First-principles data

Experimentally, Sr2RuO4 (I4/mmm) has a Debye temperature of 465 K (300 K, from elastic constants by resonant ultrasound spectroscopy).
Q: What does r2SCAN+D4 give for layered perovskite Sr2RuO4 (I4/mmm)?
A: The longitudinal sound velocity is 6.56 km s⁻¹, the transverse sound speed c_T is 3.66 km s⁻¹ and the θ_D is 504 K.

Task: estimate the HSE06+D3 result for ytterbium silver germanide (YbAgGe) (P-62m).
Answer: enthalpy of formation -0.50 eV atom⁻¹

As measured, NaBr (Fm-3m) has a bulk modulus of 19.9 GPa (rocksalt, 293 K).
Q: What does BEEF-vdW give for rock salt sodium bromide (Fm-3m)?
A: The bulk modulus is 19 GPa.

Experimentally, CaWO4 (I41/a) has a refractive index of 1.92 (scheelite, at 589 nm, mean index) and a size of the birefringence of 0.016 (scheelite, single crystal, at 589 nm).
Q: What does HSEsol give for tetragonal calcium tungstate (remark: of the electrons alone, at long wavelengths)?
A: The refr. index is 1.87 and the optical anisotropy Δn is 0.0131.

In experiments on RuGa2 (Fddd), the formation enthalpy is -123 kJ/mol, or -0.4249 eV/atom (powder, high-temperature direct synthesis calorimetry).
Task: estimate the AM05 result for the Ru-Ga compound RuGa2 (Fddd).
Answer: enthalpy of formation -0.45 eV atom⁻¹

Task: estimate the PBE0 result for Th3P4-type Nd3Te4 (remark: 4f moments left out).
Answer: net spin moment 0.05 μ_B/atom

In the lab, Sc2Co (I4/mcm) shows a formation enthalpy of -80.09 kJ/mol (powder, direct synthesis calorimetry).
Q: What does PET-OMATPES (a learned potential that was trained on r2SCAN), at its own relaxed structure and not DFT's give for Sc2Co (I4/mcm)?
A: The enthalpy of formation is -0.15 eV atom⁻¹.

Experimentally, NiB (Cmcm) has a = 2.925, b = 7.396, c = 2.966 Å (diffraction, on the paper's own axes).
Q: What does vdW-DF-cx give for NiB (nickel monoboride) (Cmcm)?
A: The lattice parameter a is 2.912 Å, the b lattice parameter is 7.334 Å and the lattice parameter c is 2.978 Å.

Task: estimate the HSEsol result for defect chalcopyrite mercury gallium selenide (I-4).
Answer: enthalpy of formation -0.62 eV atom⁻¹

Q: What does r2SCAN+rVV10 give for YTe3 (Cmcm)?
A: The lattice parameter a is 4.271 Å, the b lattice parameter is 25.746 Å and the lattice parameter c is 4.363 Å.

In experiments on LiBH4 (Pnma), the formation enthalpy is -184.7 kJ/mol (298 K).
Q: What does PBE+D3 give for LiBH4 (lithium borohydride) (Pnma)?
A: The enthalpy of formation is -0.35 eV atom⁻¹.

Experimentally, Dy2O3 (Ia-3) has a = 10.665 Å (X-ray powder diffraction).
Q: What does B3LYP give for Dy2O3 (dysprosium oxide) (Ia-3)?
A: The lattice parameter a is 10.693 Å.

Experimentally, Ca (Fm-3m) has a = 5.58 Å.
Q: What does BEEF-vdW give for fcc calcium?
A: The lattice parameter a is 5.563 Å.

Experimentally, GdN (Fm-3m) has a saturation moment per atom of 3.5 μB.
Task: estimate the HSE result for GdN (Fm-3m).
Answer: net spin moment 3.50 μ_B/atom

Q: What does PBE+D3 give for lanthanum gold germanide (LaAu2Ge2) (I4/mmm)?
A: The atomic volume is 20.6 Å3/atom.

Task: estimate the r2SCAN0 result for orthorhombic zinc monoarsenide.
Answer: calculated E_g (direct) 2.18 eV

Measurements on BaHgSe2 (Pmc21) find a band gap of 1.56 eV (optical diffuse reflectance spectroscopy).
Q: What does B3LYP give for BaHgSe2 (Pmc21)?
A: The calculated E_g is 1.94 eV.

Q: What does HSEsol give for Fe2MnGa (Fm-3m)?
A: The site-resolved spin magnetic moment of Fe is 3.05 Bohr magnetons and the site-resolved spin magnetic moment of Mn is 3.96 Bohr magnetons.

In the lab, Li2BeF4 (R-3) shows a volume of 10.82 Å³/atom (diffraction).
Task: estimate the HSE result for Li2BeF4 (FLiBe) (R-3).
Answer: atomic volume 10.9 Å3/atom

In experiments on Pd3Y (Pm-3m), the formation enthalpy is -316 kJ/mol, or -0.8188 eV/atom (direct synthesis calorimetry).
Q: What does r2SCANh give for L12 Pd3Y (Pm-3m)?
A: The enthalpy of formation is -0.95 eV atom⁻¹.

Q: What does vdW-DF2 give for ferruccite (sodium tetrafluoroborate)?
A: The calculated E_g (direct) is 7.93 eV.

When Te (P3121) is measured, the band gap is 0.33 eV.
Task: estimate the DD-r2SCANH result for tellurium-I (using the r2SCAN-rVV10 relaxed structure).
Answer: calculated E_g (direct) 0.46 eV

Q: What does PBE+D3 give for pyrite FeS2 (Pa-3)?
A: The site-resolved spin magnetic moment of Fe is 0.00 Bohr magnetons.

Experimentally, RuP4 (P-1) has a band gap of 0.64 eV (h, triclinic, powder, 400 to 550 K, thermal gap, twice the resistivity activation energy, resistivity vs temperature).
Q: What does DD-RSH-CAM with spin-orbit coupling give for beta-ruthenium tetraphosphide (r²SCAN-relaxed geometry)?
A: The calculated E_g is 1.77 eV.

In experiments on BaTi4O9 (Pmmn), a = 3.794, b = 14.527, c = 6.293 Å (on the paper's own axes).
Task: estimate the GGA-PBE result for BaTi4O9 (barium tetratitanate) (Pmmn).
Answer: lattice parameter a 3.806 Å, b lattice parameter 14.686 Å and lattice parameter c 6.392 Å

Q: What does DFT-LDA give for corundum-type Mg4Ta2O9 (P-3c1) (remark: of the electrons alone, at long wavelengths)?
A: The refr. index is 1.97 and the optical anisotropy Δn is 0.0231.

Measurements on MnB (Pnma) find a = 5.56, b = 2.977, c = 4.145 Å (diffraction, on the paper's own axes).
Q: What does r²SCAN give for beta-manganese monoboride?
A: The lattice parameter a is 5.491 Å, the b lattice parameter is 2.960 Å and the lattice parameter c is 4.112 Å.

In the lab, LaH2 (Fm-3m) shows a volume of 15.17 Å³/atom (diffraction).
Task: estimate the MACE-MPA-0 (a learned potential that was trained on PBE), at its own relaxed structure and not DFT's result for fluorite-type LaH2 (Fm-3m).
Answer: atomic volume 14.8 Å3/atom

Task: estimate the B3LYP result for YCrO4 (yttrium chromate(V)) (I41/amd).
Answer: enthalpy of formation -2.82 eV atom⁻¹

Experimentally, NaSbS2 (alloy, Fm-3m) has a smallest direct gap of 2.0 eV (film, optical absorption).
Task: estimate the DD-r2SCANH with spin-orbit coupling result for monoclinic sodium antimony disulfide (r²SCAN-relaxed geometry).
Answer: calculated E_g (direct) 1.79 eV

Q: What does r2SCAN+D4 give for A15 vanadium-gallium (remark: in its own antiferromagnetic order)?
A: The net spin moment is 0.00 μ_B/atom.

Experimentally, FeAl2O4 (Fd-3m) has a formation enthalpy of -470 kcal/mol (298 K).
Q: What does MS2 give for hercynite (iron aluminate)?
A: The enthalpy of formation is -2.56 eV atom⁻¹.